Task: estimate the derived from HSE06, and from the study of doping limits (r²SCAN, against HSE06's band edges) result for AgAsIn2Te2 (I-4m2).
Answer: span between the two doping limits 0.73 eV

Q: What does a learned potential, on slabs that it relaxed and DFT didn't give for BaSn3S4 (Pm)?
A: The mean surface energy of the equilibrium shape, from slabs that a learned potential relaxed and DFT didn't is 0.522 J/m², the share of the equilibrium shape on its main form of face, from slabs that a learned potential relaxed and DFT didn't is 28 %, the flatness of the equilibrium shape, from slabs that a learned potential relaxed and DFT didn't is 1, the elongation of the equilibrium shape, from slabs that a learned potential relaxed and DFT didn't is 1.28 and the sphericity of the equilibrium shape, from slabs that a learned potential relaxed and DFT didn't is 0.93.

When Al (fcc, Fm-3m) is measured, the cohesive energy is 3.36 eV per atom. When Al (phase not stated) is measured, the density is 2.7 g/cm³ (293 K, cubic).
Task: estimate the r²SCAN result for Al (aluminum) (Fd-3m) (spin-paired calculation).
Answer: density 2.68 g/cm³, cohesive energy 3.41 eV/atom and states at Fermi level 0.402 per eV per atom

Task: estimate the an estimate of Ce³⁺'s light (PBEsol ΔSCF and a learned potential's force constants) result for GdOF (gadolinium oxyfluoride) (R-3m).
Answer: estimated Stokes shift of Ce³⁺ 0.12 eV and estimated width of each of Ce³⁺'s two emission bands at 300 K 144 meV

Q: What does r²SCAN give for the (31-3) surface of Ta5Nb5Mo2 (C2/m)?
A: The surface energy is 2.5 J/m2.

Task: estimate the r²SCAN+rVV10 result for the (1 1 1) facet of Ga2O6Sr3 (P1).
Answer: surface energy 1.1 J/m2

Q: What does r²SCAN give for Cl2Nd2O7Ta2 (C2/m) (remark: 4f moments left out)?
A: The magnetic moment is 0.0 μB/atom.

Q: What does r²SCAN+U give for GaMn2O4 (Imma)?
A: The magnetic moment is 0.0 μB/atom.